Computed values

Task: estimate the HSEsol result for AlGaBN3 (Pm).
Answer: theoretical energy gap 3.75 eV

Task: estimate the HSE result for altaite (lead telluride).
Answer: theoretical energy gap 1.05 eV
In the lab, PbTe (Fm-3m) shows a band gap of 0.3 eV (rock-salt).

Task: estimate the GGA-PBEsol result for the hexagonal Cu2La(10-11) surface (P6/mmm, hexagonal) (10.5 Å thick film).
Answer: work function Φ 2.65 eV

Task: estimate the GGA-PBE result for Pd substituting for Cu (16-fold site) in LuCu5 (F-43m) (1 in 20).
Answer: substitution energy -1.07 eV

Q: What does r²SCAN give for C(i)^{×} in tetragonal CuKH3 (I4/mcm, tetragonal) (supercell of 30 atoms)?
A: The maximum host-atom displacement is 1.548 Å.

Task: estimate the MACE-MPA-0 (machine-learned potential) result for rhombohedral NbTaNa2O6 (R3, rhombohedral).
Answer: average volume per atom 12.4 Å^3/atom

Task: estimate the HSE result for monoclinic lutetium tantalate (Pc, monoclinic).
Answer: theoretical energy gap 5.32 eV

Q: What does PBE0@PBE give for V(Si)^{×} (site 4 of 10) in trigonal GeSi5 (P3m1, trigonal) (supercell of 48 atoms)?
A: The theoretical widest gap in the density of states around E_F is 1.607 eV and the theoretical HOMO-LUMO gap is 1.607 eV.

Task: estimate the HSE06@PBE result for the (100) surface of Ag2GeS3 (Cmc21) (17.5 Å film).
Answer: theoretical energy gap 1.91 eV
Experimentally, bulk Ag2GeS3 (Cmc21) has a band gap of 2.04 eV (powder, UV-vis diffuse reflectance).

Task: estimate the GGA-PBEsol result for orthorhombic TiHfMgSrO6 (Pmm2, orthorhombic) (remark: doubtful).
Answer: harmonic mean of the directional hole effective masses 1.701 m_e

Q: What does LDA give for As(Ge) in tetragonal SnGeSi6 (P-42m, tetragonal) (1 out of 4)?
A: The theoretical HOMO-LUMO gap is 0.000 eV.

Q: What does EAM (force field) give for the rhombohedral AgAu(11-20) surface (R-3m, rhombohedral) (5.9 Å thick film)?
A: The surface energy σ is 1.12 J m⁻².

Q: What does HSE give for a sheet of hexagonal titanium disulfide (P63/mmc, hexagonal) (layer number N = 1)?
A: The theoretical smallest direct gap is 2.119 eV.

Task: estimate the r²SCAN result for orthorhombic InScYN3 (Amm2, orthorhombic).
Answer: theoretical energy gap 1.41 eV

Q: What does r²SCAN give for V(Zn)^{×} in hexagonal Ag3Zn (P63/mmc, hexagonal) (24-atom supercell, Zn-rich conditions) (remark: doubtful)?
A: The formation enthalpy is 0.63 eV.

Q: What does SevenNet-l3i5+D3(BJ) (machine-learned potential) give for V(O)^{×} (site 6 of 8) in triclinic Ti3ZrO8 (P1, triclinic) (24-atom simulation cell, with respect to the elemental phases)?
A: The formation enthalpy is 5.05 eV.

Task: estimate the LDA result for the (100) surface of Ge5Si (I-4m2) (8.1 Å film, hydrogen-capped).
Answer: theoretical smallest direct gap 0.920 eV

Task: estimate the GGA-PBE result for inverse Heusler AlCoCr2 (remark: doubtful).
Answer: formation enthalpy -0.04 eV atom⁻¹

Q: What does r²SCAN give for a (111) film of cobalt (with a thickness of about 10 Å) (remark: doubtful: a missing or small moment may come from starting with too little spin, or none)?
A: The work function Φ is 5.22 eV.

Task: estimate the r²SCAN result for La(Ta) in a sheet of WTaS4 (1 out of 6).
Answer: electronic DOS in a window of about ±0.4 eV centered on the Fermi energy 0.300 states/eV per atom

Task: estimate the rev-vdW-DF2 result for a sheet of Bi4Sb2Te4S5.
Answer: electron affinity 5.00 eV

Q: What does GGA-PBEsol give for the trigonal lanthanum yttrium oxide(11-20) surface (P3m1, trigonal) (5.7 Å thick film)?
A: The mean distance to the closest neighbouring atom is 2.198 Å, the z_max − z_min of the slab's atomic positions is 4.398 Å and the minimum atomic pair distance r_min is 2.062 Å.

Task: estimate the r²SCAN result for orthorhombic CoMnCs4S4 (I222, orthorhombic).
Answer: net spin moment 0.80 Bohr magnetons per atom

Q: What does GGA-PBEsol give for P(S) (site 2 of 3) in trigonal Cd6S5Se (P-3m1, trigonal) (1 out of 15)?
A: The unit-cell parameter a is 3.844 Å, the length of lattice vector c is 18.92 Å, the average of the 6 shortest interatomic distances from the doping site is 2.673 Å and the lattice volume change on a per-atom basis is -0.016 %.

Q: What does GGA-PBEsol give for rutile-type silica?
A: The theoretical smallest direct gap is 5.355 eV.
As measured, it has an optical gap of 8.75 eV (single crystal, 290 K, optical absorption threshold).

Q: What does HSE give for a sheet of GeSb2Te4 (R3m) (1 layer) (remark: doubtful)?
A: The electron affinity is 4.75 eV.

Q: What does LDA give for Hf substituting for Ta in Ta3Pb (Pm-3n) (1 in 24) (remark: doubtful: it includes the strain energy of another functional's geometry)?
A: The substitution energy is -0.19 eV.

Task: estimate the GGA-PBEsol result for the cubic lanthanum hexaboride(111) surface (Pm-3m, cubic) (11.9 Å thick film).
Answer: work function Φ 4.05 eV
As measured, it has a work function of 2.9 eV (single crystal, (111) face, thermionic and retarding methods).

Task: estimate the MACE-MPA-0 (machine-learned potential) result for SnPb3Si4C5Ge3 (Pm).
Answer: average volume per atom 18.0 Å^3/atom

Q: What does r²SCAN give for the (110) surface of ScAlN2 (P4/mmm) (12.8 Å film)?
A: The electron affinity is 2.07 eV.

Task: estimate the optB88-vdW result for V(S)^{×} (next to 1 As, 2 Cu and 1 Pt) in orthorhombic CuPtAsS2 (Cmc21, orthorhombic) (30-atom simulation cell, with respect to the elemental phases) (remark: doubtful: it includes the strain energy of another functional's geometry).
Answer: formation enthalpy 2.15 eV

Task: estimate the HSE06@PBE result for a neutral Te vacancy (next to 1 Te and 2 Zr) in a sheet of ZrTe5 (36-atom cell) (remark: doubtful: the k-points may have missed a band edge, or a crossing of bands).
Answer: E_vac − E_VBM 4.57 eV